cubic CdLa₃ (space group No. 221), NSP calculation | r2SCAN | volume 32.5 A^3/atom
rhombohedral Tl₂Te (thallium(I) telluride) (space group No. 166) | r2SCAN+rVV10 | volume 36.6 A^3/atom [experiment: Tl2Te (C2/c): volume = 32.68 Å³/atom (293 K, diffraction)]
alpha-germanium telluride (space group No. 160) | r2SCANh | volume 28.1 A^3/atom [experiment: GeTe (Fm-3m): volume = 26.81 Å³/atom (diffraction)]
hexagonal BaKSb (space group No. 189) | r2SCAN | volume 41.0 A^3/atom